| Crystal | Symmetry | Case | Theory | Remark | Calculated E_gap [eV] | measured |
|---|---|---|---|---|---|---|
| BiAs | R3m | on the lattice of SbAs | HSEsol | - | 0.00 | - |
| Sr2HfSnO6 | I4/m | +3% equibiaxial strain in (001), other strain components zero | DFT (PBEsol) | - | 3.50 | - |
| Al2O3 | R-3 | - | DFT (PBE) | - | 5.65 | Al2O3 (hR10, R-3c): band gap 8.7 eV (ceramic, >99% purity) |
| LiLaGeP2 | Pmmm | - | DFT (PBEsol) | - | 0.00 | - |
| half-Heusler TiNiSi | - | - | HSE06 hybrid DFT | - | 1.06 | - |
| SnMgO2 | P21/m | -1.5% equibiaxial strain in (001), other strain components zero | PBE+D3(BJ) | - | 1.60 | - |
| As2Sb2SeTe5 | Pm | - | GW (G0W0 from PBE) | doubtful: the k-points may have missed a band edge, or a crossing of bands | 0.28 | - |
| ZrTiO4 | Pnc2 | - | MS2 | - | 3.59 | ZrTiO4 (alloy, Pbcn): band gap 3.65 eV (diffuse reflectance at room temperature) |
| ScGe2SbTe5 | P3m1 | -1.5% biaxial strain in the (0001) plane | GLLB-SC | - | 0.71 | - |
| Fe2BiCl | - | 2D slab | HSE06 hybrid DFT | - | 0.00 | - |
| SiGe | Cm | - | HSE06 hybrid DFT | - | 1.07 | Si0.5Ge0.5 (alloy, amorphous): optical gap 1.45 eV (film, hydrogenated a-Si,Ge:H, about 50 at.% Ge, glow discharge, Tauc plot) |
| GeSi3C3Sn | C2 | - | DFT-LDA | doubtful: the k-points may have missed a band edge, or a crossing of bands | 0.27 | - |
| GeS2 | P6222 | in the unit cell of SiS2 | DFT (PBEsol) | - | 1.39 | unstrained GeS2 (amorphous): optical gap 3.2 eV (298 K, approximate) |
| SnGe6Si | P3m1 | +1.5% uniaxial deformation along [0001] | HSE06 hybrid DFT | doubtful: the step to a band edge, which was taken from another method's bands, may not hold here | 0.00 | - |
| YInO3 | R32 | - | r²SCAN+rVV10 | - | 3.22 | YInO3 (P63cm): band gap 3.8 eV (powder, diffuse reflectance edge) |
| Zr10Al3As3 | P-62m | - | DFT (PBEsol) | - | 0.00 | - |
| Li2SnMoO6 | R3 | - | HSE06@PBE | - | 3.80 | - |
| NaAsNF | R3m | - | HSE06@PBE | - | 2.47 | - |
| Ti3Sn | Pm-3m | - | revPBE | - | 0.00 | - |
| NbSi2C2Sn | Imm2 | at 3 gigapascals | LAK | - | 0.00 | - |
| szomolnokite (H2FeSO5) | - | shear strain of +1.5% between the [100] and [010] directions | r2SCAN meta-GGA | not the ground state | 1.12 | - |
| tetragonal SiS2 | I-42d | - | PBE+D3 | - | 3.04 | - |
| TiSiO4 | Cmmm | +1.6% equibiaxial strain in (001), other strain components zero | DFT (PBEsol) | - | 0.94 | - |
| Zr3SiO8 | P2/m | - | optB86b-vdW | - | 2.68 | - |
| GaSn | P63/mmc | - | DFT-LDA | - | 0.00 | - |
| CaAl2ZrO6 | R32 | - | DFT (PBEsol) | - | 3.72 | - |
| trigonal Se | P3121 | - | MS2 | - | 1.54 | band gap 1.74 eV (hexagonal, 300 K, direct) |
| Y3CF5 | P-62m | - | DFT (PBEsol) | - | 1.21 | - |
| HfVMn | Imma | - | WC | - | 0.00 | - |
| MoSnHfSe6 | P3m1 | - | DFT-LDA | - | 0.00 | - |
| HfGeO4 | Cmmm | - | HSE06@PBE | - | 3.56 | - |
| NaTaO3 | R3c | - | PBE0@PBE | - | 5.30 | NaTaO3 (phase not stated): band gap 4.0 eV (powder, NiO-loaded photocatalyst) |